Nb2PtPd3 in Pmm2
functional: PBEsol
formation energy: -0.54 eV/atom

Ta5C2Ge2Sn in R3m
functional: HSE06
density of states within about 0.2 eV of the Fermi level: 0.495 states/eV per atom

CdHgSTe in Pm
functional: Stillinger-Weber (force field)
elastic Debye temperature: 190.8 K

Mg3Rh3Ge in R-3m
functional: mBEEF
calculated band gap: 0.00 eV

Hf2N2S in Immm, under uniaxial strain of -3.6% in the [010] direction
functional: HSE06+BSE
refractive index at 589 nm with excitons: 2.863

CuNb2Sb3 in P-4m2, under uniaxial strain of +1.5% in the [001] direction
functional: PBEsol
density of states within about 0.2 eV of the Fermi level: 0.618 states/eV per atom
energy relative to the unstrained cell: 2.572 meV/atom
uniaxial stress, positive in tension: 2.793 GPa

Sr2CuInO3Se in P4/nmm, on the lattice of Sr2CuInO3S
functional: HSE06
mean distance to the nearest neighbour: 2.268 Å
mean distance from the Se site to its 4 nearest neighbours: 2.503 Å

platinum monogermanide in P4/nmm
functional: BLYP
formation energy: -0.30 eV/atom
observed: PtGe (Pnma): formation enthalpy = -91 kJ/mol (by direct synthesis calorimetry)